We ran SevenNet-l3i5 (machine-learned potential) on monoclinic Y5SiSe5(100) surface [C2/m, monoclinic] (film 18.2 angstroms in thickness) and found that its surface energy γ is 0.92 J m⁻². We ran TM on phosphorus replacing arsenic (P(As)) (next to 3 Hf and 3 Y) in rhombohedral Hf3Y5As8 [R-3m, rhombohedral] (1 of 16 replaced) (remark: doubtful: it includes the strain energy of another functional's geometry) and found that its substitution energy is -0.26 eV. We ran LDA on tetragonal InCo2Nb2(100) surface [P4/mbm, tetragonal] (film 14.0 angstroms in thickness) and found that its average DOS within approximately ±0.2 eV of the Fermi level is 0.863 states/eV per atom. When tetragonal ordered ZnGe0.5Si0.5P2 [I-4, tetragonal] is calculated with LDA, the calculated max. energy gap near EF is 1.088 eV and the calculated E_gap (HOMO-LUMO) is 1.088 eV. When cubic thallous chloroplatinate (Tl2PtCl6) [Fm-3m, cubic] is calculated with GGA-PBEsol, the atomic volume is 25.3 Å³/atom. In the lab, Tl2PtCl6 (Fm-3m) shows a volume of 25.79 Å³/atom (diffraction). When rhombohedral ordered W0.625Mo0.375(10-10) surface [R32, rhombohedral] (film 4.1 angstroms in thickness) is calculated with HSE, the calculated band-gap energy is 0.00 eV. When a neutral oxygen-site vacancy (V(O)) (6-fold site) in monoclinic FeTlNa2O4 [P2/m, monoclinic] (calculated in a cell of 32 atoms) is calculated with r2SCAN+rVV10, the total spin magnetic moment of the cell is 0.000 Bohr magnetons and the largest local spin magnetic moment μ_spin is 3.983 Bohr magnetons. We ran r²SCAN on orthorhombic Ga5Co2Ba(010) surface [Immm, orthorhombic] (film 13.7 angstroms in thickness) and found that its average DOS within approximately ±0.2 eV of the Fermi level is 0.505 states/eV per atom. We ran optB88-vdW on C49 TiSi2 [Cmcm] and found that its average DOS within approximately ±0.4 eV of the Fermi level is 0.292 states/eV per atom. We ran vdW-DF3-opt2 on monoclinic ZrIn2Te3(010) surface [C2/m, monoclinic] (film 6.4 angstroms in thickness) and found that its surface energy γ is 0.67 J m⁻². When a neutral yttrium-site vacancy (V(Y)) (next to 1 Ga, 7 In and 6 Y) in monoclinic GaIn5Y6 [C2/m, monoclinic] (vs. pure elements, 36 atoms/cell) is calculated with HSE (remark: doubtful: it includes the strain energy of another functional's geometry), the ΔEf is 1.35 eV. We ran GGA-PBEsol on a neutral selenium-site vacancy (V(Se)) in tetragonal Ga2AuSe4 [P-42m, tetragonal] (calculated in a cell of 28 atoms) and found that its average DOS within approximately ±0.4 eV of the Fermi level is 0.336 states/eV per atom. When trigonal Zn4Au3Rh2(0001) surface [P-3m1, trigonal] (film 8.2 angstroms in thickness) is calculated with r2SCAN+SOC (remark: doubtful: it includes the strain energy of another functional's geometry), the surface energy γ is 1.18 J m⁻². We ran optPBE-vdW on Ta substituting for Ti in HfTiMoSi6 [P2] (1 in 4) (remark: doubtful: it includes the strain energy of another functional's geometry) and found that its substitution energy is 0.30 eV. When rhombohedral LuFrSe2(11-20) surface [R-3m, rhombohedral] (film 8.2 angstroms in thickness) is calculated with r²SCAN, the surface energy γ is 0.43 J m⁻². When Se substituting for Cl (3-fold site) in Na2Mn3Cl8 [R-3m] (1 in 16) is calculated with MN15, the calculated max. energy gap near EF is 2.979 eV, the calculated E_gap (HOMO-LUMO) is 0.000 eV, the total spin magnetic moment of the cell is 29 Bohr magnetons and the largest local spin magnetic moment μ_spin is 4.579 Bohr magnetons. We ran GGA-PBEsol on Be2GeSiAs3P [P1] and found that its ΔHf is -0.22 eV atom⁻¹. When a neutral Zn vacancy in AuCu5Zn2 [Pbam] (32-atom cell) is calculated with BLYP, the average DOS within approximately ±0.4 eV of the Fermi level is 0.281 states/eV per atom. We ran HSE on tellurium replacing phosphorus (Te(P)) (site 6 of 6) in monoclinic Ga2InP3 [Pm, monoclinic] (1 of 12 replaced) (remark: doubtful: it includes the strain energy of another functional's geometry) and found that its substitution energy is 1.53 eV. We ran rMS-RPBEl on CrSbSe3 [Pnma] and found that its largest local spin magnetic moment μ_spin is 3.102 Bohr magnetons. When antimony replacing sulfur (Sb(S)) (site 4 of 7) in monoclinic W3NbS7Se [Cm, monoclinic] (1 of 14 replaced) is calculated with rev-vdW-DF2, the average DOS within approximately ±0.4 eV of the Fermi level is 0.286 states/eV per atom. When manganese replacing nickel (Mn(Ni)) in rhombohedral NiRh3Ca2 [R-3m, rhombohedral] (1 of 4 replaced) is calculated with r²SCAN, the average DOS within approximately ±0.4 eV of the Fermi level is 0.707 states/eV per atom, the DOS spin polarization near EF is 27.66 %, the total spin magnetic moment of the cell is 0.163 Bohr magnetons and the largest local spin magnetic moment μ_spin is 3.768 Bohr magnetons. When cubic HgYb(110) surface [Pm-3m, cubic] (film 13.0 angstroms in thickness) is calculated with GGA-PBEsol, the work function is 3.36 eV. We ran GGA-PBEsol on the (010) facet of orthorhombic chromium diarsenide (CrAs2) [Cmc2_1, orthorhombic] (film 5.7 angstroms in thickness) and found that its largest local spin magnetic moment μ_spin is 0.959 Bohr magnetons. We ran PET-OMat-S+D3(BJ) (machine-learned potential) on selenium replacing tellurium (Se(Te)) in rhombohedral beryllium telluride (BeTe) [R-3m, rhombohedral] (1 of 26 replaced) and found that its substitution energy is -0.82 eV. We ran HSE on the (110) surface of Pb3SnSe4 [P4/mmm] (12.1 Å film) and found that its ionization potential (IP) is 4.53 eV. We ran r²SCAN on tetragonal Hg2CuBS4(100) surface [I-4, tetragonal] (film 13.6 angstroms in thickness) and found that its conduction band minimum below the vacuum level is 5.20 eV. When Sb2AsS2 [C2/m] is calculated with r2SCANh, the calculated max. energy gap near EF is 0.768 eV and the calculated E_gap (HOMO-LUMO) is 0.768 eV. When trigonal WNbHfC3(11-20) surface [P3m1, trigonal] (film 4.7 angstroms in thickness) is calculated with GGA-PBEsol, the average DOS within approximately ±0.2 eV of the Fermi level is 0.632 states/eV per atom. When orthorhombic Cu5PtSc6 [Cmmm, orthorhombic] is calculated with r²SCAN, the average DOS within approximately ±0.4 eV of the Fermi level is 0.657 states/eV per atom. When lead replacing copper (Pb(Cu)) in monoclinic HgCu2SiS2Te2 [C2, monoclinic] (1 of 8 replaced) is calculated with vdW-DF (remark: doubtful: it includes the strain energy of another functional's geometry), the substitution energy is 0.28 eV. When monoclinic Nb2Ti4CN5(100) surface [C2/m, monoclinic] (film 9.1 angstroms in thickness) is calculated with HSEsol, the work function is 3.10 eV.